Calculations on tetragonal B4AsSb3 in I-42m with PBEsol yield a formation enthalpy of 0.3 eV per atom.
With HSE03, we obtain for HfLiZn in P-6m2 (on the lattice of HfCuZn) a calculated band-gap energy of 0.0 eV.
With r²SCAN, we obtain for CsRb2MgBr5 in Immm (-1.5% biaxial strain in the (100) plane) a frequency of the lowest Γ-point optical mode (negative values denote imaginary frequencies) of 37.68 1/cm, an average high-frequency dielectric constant of 2.687 and a n_avg (long-wavelength limit, mean over directions) of 1.639.
With rev-vdW-DF2, we obtain for cooperite (PtS) (uniaxial [100] strain of -1.5%) a frequency of the lowest Γ-point optical mode (negative values denote imaginary frequencies) of 103.4 1/cm.
With PET-OMAD-S (machine-learned potential), we obtain for BaGa2Se2Te2 in Cccm a Hill-averaged shear modulus GH of 14.95 GPa, a Young's modulus (Voigt–Reuss–Hill average) of 37.47 GPa, a VRH Poisson's ratio of 0.253, a speed of sound (longitudinal, polycrystalline) of 2.949 km s⁻¹, a speed of sound (shear waves, polycrystal) of 1.696 km s⁻¹ and a Debye temperature derived from elastic moduli of 177.6 K.
Calculations on rhombohedral Mg3AlGaO6 in R3m with BLYP yield a V/N of 12 Å³ per atom.
Calculations on triclinic CuNb2S5O in P1 with PBEsol yield an electronic density of states near the Fermi level (within about 0.4 eV) of 0.280 states/eV per atom, a Hill-averaged shear modulus GH of 21.10 GPa, a Young's modulus (Voigt–Reuss–Hill average) of 54.53 GPa, a highest phonon frequency at q = 0 for the cell used in the calculation of 650.7 1/cm, an E_mix (ref. CuNb2O6 and CuNb2S6, both P-1) of 31.83 meV/atom and a VRH Poisson's ratio of 0.292.
With HSE06, we obtain for tetragonal HfPd2Ag in I4/mmm an electronic density of states near the Fermi level (within about 0.2 eV) of 0.307 states/eV per atom and an average Fermi velocity of 6.653 10⁵ m/s.
With HISS, we obtain for cubic MoRhCu4 in F-43m a calculated band-gap energy of 0.0 eV.
Calculations on theta-Al2O3 with HSE06+BSE yield an electron–hole binding energy of the lowest direct excitonic state of 0.546 eV, a lowest optically allowed excitonic transition energy of 6.303 eV and a real part of the complex refractive index at 589 nm with excitonic effects of 1.774. In experiments on Al2O3 (R-3c), the exciton binding is 0.13 eV (from a model of the critical points, by vacuum ultraviolet spectroscopy). In experiments on Al2O3 (sapphire, R-3c), the refractive index is 1.77 (visible).
Calculations on triclinic KAgCdSeS in P-1 with RS-DDH yield a calculated band-gap energy of 3.1 eV.
Calculations on monoclinic NbW2S4 in C2/m with r²SCAN yield a formation enthalpy of -0.8 eV per atom.
Calculations on tetragonal GeTiN2O in I4mm with AM05 yield a directionally averaged hole effective mass (harmonic mean) of 0.659 m0.
Calculations on rhombohedral TiNbC in R3m with PBEsol yield an electronic density of states near the Fermi level (within about 0.2 eV) of 0.731 states/eV per atom, an average Fermi velocity of 3.333 10⁵ m/s, a Hill-averaged shear modulus GH of 32.06 GPa, a Young's modulus (Voigt–Reuss–Hill average) of 90.88 GPa, a c11 of 328.4 GPa and a c12 of 135.0 GPa.
With PBEsol, we obtain for TiMo2GaC2 in P63/mmc a bulk modulus B of 241 GPa.
Calculations on hexagonal Ti4InGeC2 in P-6m2 with PBEsol yield a frequency of the lowest Γ-point optical mode (negative values denote imaginary frequencies) of 77.33 1/cm, a basal-plane resistivity due to electron-phonon scattering at 300 K of 15.12 μΩ-cm, an e-ph resistivity at 300 K (I ∥ c) of 36.20 μΩ-cm, a λ of 0.231 and an electron mean free path at 300 K of 10.41 nm.